HSE06 hybrid DFT gives Sr2GaMnO5F (space group Pmmm) (+3% shear strain between [100] and [001]) (remark: not the ground state) a maximum atom-resolved spin moment of 2.530 Bohr magnetons.

SevenNet-0 (machine-learned potential) gives a sheet of TiBr2 (+2.4% uniaxial strain along a shortest lattice vector) an energy difference ΔE with respect to the unstrained lattice of 2.507 meV atom⁻¹ and a 2D uniaxial stress σ (positive in tension) of 0.874 N/m.

PET-OMAD-S (machine-learned potential) predicts that defect chalcopyrite zinc indium selenide (+1.5% biaxial strain in the (001) plane) has a V/N of 26.8 Å³/atom. Experiment gives unstrained ZnIn2Se4 (I-4) a volume of 26.60 Å³/atom (diffraction).

Stillinger-Weber (force field) predicts that Zn3CdS4 (space group P3m1) has a V/N of 21.0 Å³/atom.

revPBE gives hexagonal germanium(IV) oxide (+2% biaxial strain in the (0001) plane) an average electron effective mass of 0.43 m_0.

SCAN gives NbSi2C3 (space group P3m1) (remark: doubtful: the average over energy may be far from the value at the Fermi level itself, and can even change the other way) a density of states within about 0.4 eV of the Fermi energy of 0.270 states/eV per atom.

DFT (PBE) gives HfVN2 (space group P4/mmm) (-2.4% uniaxial strain along [100]) (remark: not the ground state) a V/N of 10.4 Å³/atom.

SevenNet-0 (machine-learned potential) gives HfSc2PbO6 (space group P4/mmm) (remark: without LO-TO splitting) a highest Γ-point phonon frequency of 849 cm-1.

HSE06@PBE predicts that Ag2KCs3Sb2 (space group Pm) (-1.5% biaxial strain in the (001) plane) has a calculated E_gap of 1.64 eV.

DFT (PBEsol) predicts that Y2O3 (yttrium sesquioxide) (space group R3m) (remark: without LO-TO splitting) has a highest Γ-point phonon frequency of 573 cm-1. As measured, Y2O3 (Ia-3) has a highest zone-centre phonon of 592 cm⁻¹ (powder, Raman).

DFT-LDA gives Sn2CuAg5 (space group Pm) (-1% uniaxial strain along [001]) a distance from copper to the furthest atom in its first coordination sphere of 2.957 Å and a strain averaged over the two transverse directions of 0.441 %.

DFT (PBE) gives Au2HfLi (space group Fm-3m) (at 2 GPa) a calculated E_gap of 0.00 eV.